Formula & Space group & System & Theory & Calculated VBM–CBM gap [eV] & measured \\
\hline
B4PAs2Sb & Pmm2 & +1% biaxial strain in the (100) plane, other dimensions held & ωB97X & 5.9 & - \\
Sr4PBiO & I4mm & - & DFT (PBEsol) & 1.0 & - \\
HfFe5 & F-43m & - & DFT-LDA & 0.0 & - \\
Lu2Si2O7 & C2/m & - & N12 & 5.1 & optical gap 7.15 eV (10 K, exciton peak in synchrotron VUV luminescence excitation) \\
MgIrZn & Amm2 & - & OFR2 & 0.0 & - \\
SnNiSb & F-43m & - & HSE06 hybrid DFT & 0.0 & - \\
Cu2CaSnSSe3 & Cm & - & PBE0+SOC & 2.2 & - \\
ordered Al0.8Ga0.2N & R-3m & - & r²SCAN+D3(BJ) & 4.1 & - \\
VWSe3Te & P3m1 & - & PBEsol+SOC & 0.0 & - \\
IrSbTe & P2_13 & - & DFT (PBEsol) & 0.6 & - \\
CsScCdF6 & P312 & - & GAM & 5.4 & - \\
In4S2Te3Se & P1 & - & r²SCANh & 2.0 & - \\
TlScF6 & R-3 & at 15 GPa & AM05 & 4.1 & - \\
MgO & Fm-3m & - & B1WC & 6.3 & band gap 7.8 eV (magnesia) \\
Zr3RuCd2 & P4/mmm & on the lattice of Ti3RuCd2 & r²SCAN+D3(BJ) & 0.0 & - \\
CsK2InCl6 & R3 & - & SG4 & 3.8 & - \\